* MgZn2O3 (space group P63mc): PET-OMat-S (machine-learned potential) volume per atom 12.3 Å^3/atom
* CoFe (space group R-3m): PBEsol volume per atom 10.7 Å^3/atom; vs experiment: CoFe (Pm-3m): volume 11.66 Å³/atom (diffraction)
* HfN$_2$W (space group P-3m1), (10-10) plane strained biaxially by +1%: PBEsol volume per atom 10.8 Å^3/atom
* CaTiO3 (space group Cmcm): PBE volume per atom 11.5 Å^3/atom; vs experiment: CaTiO3 (Pnma): volume 11.17 Å³/atom (diffraction)
* O$_6$Pb$_2$TiZr (space group P4mm), (001) plane strained biaxially by -2.4%: LDA volume per atom 13.0 Å^3/atom
* CoNiRu (space group I4mm): PET-OMat-S (machine-learned potential) volume per atom 11.8 Å^3/atom
* TaMoB2 (space group R-3m): MACE-MPA-0 (machine-learned potential) volume per atom 11.7 Å^3/atom
* SrPbTi2O6 (space group I4mm), -0.75% uniaxial strain along [001]: MACE-MPA-0 (machine-learned potential) volume per atom 12.7 Å^3/atom
* AsBrW (space group P6$_3$mc): PBE+D3(BJ) volume per atom 19.8 Å^3/atom
* SrBaRu2O6 (space group Fm-3m), at 2 GPa: MACE-MPA-0 (machine-learned potential) volume per atom 12.9 Å^3/atom
* CuPt$_3$ (space group Pmmm), at 5 gigapascals: PBE volume per atom 14.5 Å^3/atom
* In3P2Sb (space group I-4m2): r²SCAN volume per atom 28.5 Å^3/atom
* NiPtSi$_2$ (space group Pmn2$_1$), +2% uniaxial strain parallel to [100]: PBEsol volume per atom 13.5 Å^3/atom
* GaTi$_2$ (space group P6$_3$/mmc), at 2.5 gigapascals: PET-OMat-S (machine-learned potential) volume per atom 15.9 Å^3/atom; vs experiment: GaTi2 (P63/mmc) at ambient pressure: volume 16.15 Å³/atom (diffraction)
* KBBF (BBe$_2$F$_2$KO$_3$), (0001) plane strained biaxially by -0.75%: PET-MAD-S 1.6 (machine-learned potential) volume per atom 11.7 Å^3/atom; vs experiment: unstrained BBe2F2KO3 (R32): volume 11.78 Å³/atom (diffraction)
* NbO$_8$Sc$_2$Ta (space group P2), P2 ordering, 50% unlike pairs: r²SCAN volume per atom 11.7 Å^3/atom
* rock-salt NbC (space group Fm-3m): PBEsol volume per atom 11.0 Å^3/atom; vs experiment: volume 11.16 Å³/atom (diffraction)
* BiCa$_3$O$_7$Ta (space group I4mm): PBE+D3(BJ) volume per atom 16.2 Å^3/atom
* InN$_3$Y$_2$ (space group P-3m1): PW91 volume per atom 14.3 Å^3/atom
* 2H-Te$_2$W: LDA volume per atom 24.3 Å^3/atom
* CdMg$_3$O$_4$ (space group P3m1): PBE volume per atom 13.3 Å^3/atom
* AlCu$_2$O$_4$Sc (space group P-3m1): RPBE volume per atom 12.1 Å^3/atom
* BaNb$_3$O$_9$Sr$_2$ (space group P4/mmm): PBE volume per atom 13.6 Å^3/atom
* CdPbTi$_2$ (space group Pmmm), (001) plane strained biaxially by +0.75%: PBE volume per atom 20.1 Å^3/atom
* B$_4$CoFe$_3$ (space group Pm), -1% uniaxial strain parallel to [001]: PET-OMat-S (machine-learned potential) volume per atom 7.9 Å^3/atom
* BN (space group P63/mmc), +1% biaxial strain in the (0001) plane: r2SCAN+rVV10 volume per atom 9.1 Å^3/atom; vs experiment: unstrained BN (P63/mmc): volume 9.04 Å³/atom (diffraction)
* FK$_3$Te (space group Pm-3m): PET-OMat-S (machine-learned potential) volume per atom 30.3 Å^3/atom
* CaMg4La (space group F-43m): r²SCAN volume per atom 28.3 Å^3/atom
* WMoO6 (space group Cmmm): PET-OMAD-S (machine-learned potential) volume per atom 15.0 Å^3/atom
* CrMoN2 (space group P3m1), -1% biaxial strain in the (0001) plane: PBEsol volume per atom 8.7 Å^3/atom
* Si$_3$Sn (space group R3m): GFN1-xTB (tight binding) volume per atom 24.1 Å^3/atom
* LaYAl2O6 (space group P4/mmm): WC volume per atom 10.4 Å^3/atom